Simulation summary

When B$_5$N$_3$As$_2$ (R3m, No. 160) is calculated with GFN1-xTB (tight binding), the DOS within ~0.4 eV of E$_F$ is 0.028 states/eV per atom, the G$_H$ is 163.9 GPa, the E$_{Hill}$ is 397.1 GPa, the elastic stiffness constant C$_{11}$ is 423.1 GPa, the elastic stiffness constant C$_{12}$ is 123.5 GPa and the elastic stiffness constant C$_{13}$ is 95.29 GPa. When Sn replacing In (SnIn) in InGa$_2$AlO$_6$ (R3, No. 146) (1 out of 4) is calculated with DFT (r2SCAN) (remark: doubtful: it includes the strain energy of another functional's geometry), the energy of substitution is 1.9 eV. We ran Tersoff (force field) on ordered Si$_{0.25}$Ge$_{0.75}$ (P3m1, No. 156) and found that its ΔE$_{mix}$ vs. P63/mmc Si and P63/mmc Ge is 6.955 meV atom⁻¹. We ran GFN1-xTB (tight binding) on P replacing C (PC) in Si$_2$CGe (P3m1, No. 156) (1 out of 9) and found that its DOS within ~0.4 eV of E$_F$ is 0.187 states/eV per atom. We ran HSE06@PBE on a (100) slab of gallium sesquioxide (thickness ~12 Å, Al replacing the outermost Ga atoms) and found that its E$_{vac}$ − E$_{CBM}$ is 3.5 eV. When the (11-20) surface plane of ordered Si$_{0.5}$Ge$_{0.25}$Sn$_{0.25}$ (R3m, No. 160) (hydrogen-terminated film, 8.3 Å thick) is calculated with PBE+D3(BJ), the E$_{vac}$ − E$_{CBM}$ is 3.4 eV. We ran PBE+D3 on a nanosheet of InSb$_3$Te$_6$ (Cm, No. 8) (1L) and found that its computed E$_{gap}$ is 0.3 eV. We ran MACE-MPA-0 (machine-learned potential) on cadmium monoxide (F-43m, No. 216) and found that its average volume per atom is 17 Å³/atom. Experimentally, CdO (Fm-3m) has a volume of 12.94 Å³/atom (diffraction). When the (11-20) surface plane of Al$_2$CTe (R3m, No. 160) (9.1 Å thin film) is calculated with HSEsol, the computed E$_{gap}$ is 1.1 eV. When ordered In$_{0.5}$Al$_{0.5}$N (Cm, No. 8) is calculated with PBE+D3(BJ), the average volume per atom is 13 Å³/atom. When a nanosheet of Sb$_2$Se$_2$Te (R-3m, No. 166) (number of layers: 2) is calculated with PBE0@PBE, the computed smallest direct gap is 1.234 eV. When the (111) surface of Co (Fm-3m) (8.0 Å film) is calculated with DFT-PBEsol, the net magnetic moment μ is 1.7 μB/atom. We ran RPBE+D3 on a nanosheet of diantimony tritelluride (R-3m, No. 166) (number of layers: 2) and found that its ionisation energy is 4.5 eV. We ran hybrid DFT (HSE06) on the (11-20) surface plane of Al$_3$P$_2$As (P3m1, No. 156) (9.8 Å thin film) and found that its computed E$_{gap}$ is 1.5 eV. When N replacing C (NC) in Si$_3$C (Pmn2$_1$, No. 31) (1 out of 8) is calculated with DFT (r2SCAN), the DOS within ~0.4 eV of E$_F$ is 0.119 states/eV per atom. We ran DFT-PBE on the (11-20) surface of MgZnO2 (R-3m) (9.1 Å film) and found that its γ$_{surf}$ is 1.7 J m⁻². We ran DFT-PBEsol on CoAg$_2$Sn$_2$ (P-6m2, No. 187) and found that its ΔH$_f$ is 0.0 eV atom⁻¹. We ran DFT-PBE on Re replacing W (ReW) in WPt$_3$ (I4/mmm, No. 139) (11.1% Re-doped) and found that its cell length a is 3.918 Å, its lattice parameter c is 8.068 Å, its average of the 12 shortest interatomic distances from the doping site is 2.800 Å and its change in average atomic volume is -0.171 %. We ran rSCAN on the (11-20) surface plane of aluminium diboride (P6/mmm, No. 191) (9.0 Å thin film) and found that its DOS within ~0.2 eV of E$_F$ is 0.166 states/eV per atom. When the (110) surface plane of SrHg (Pm-3m, No. 221) (14.2 Å thin film) is calculated with RPBE, the computed E$_{gap}$ is 0.0 eV. When Al$_6$AsP$_5$ (Cm, No. 8) is calculated with DFT-PBEsol, the ΔH$_f$ is -0.5 eV atom⁻¹. When Mg$_3$Li$_2$Au (P-3m1, No. 164) is calculated with DFT-PBEsol, the average volume per atom is 18 Å³/atom. When quartz (silicon(IV) oxide) (P3$_2$21, No. 154) is calculated with DFT (r2SCAN), the cell length a is 4.920 Å and the lattice parameter c is 5.416 Å. When SiO2 (P3221) is measured, a = 4.913, c = 5.405 Å (alpha-quartz, powder XRD). When the (110) surface plane of thorium (Fm-3m, No. 225) (8.8 Å thin film) is calculated with r²SCAN+SOC (remark: doubtful: it includes the strain energy of another functional's geometry), the γ$_{surf}$ is 1.4 J m⁻².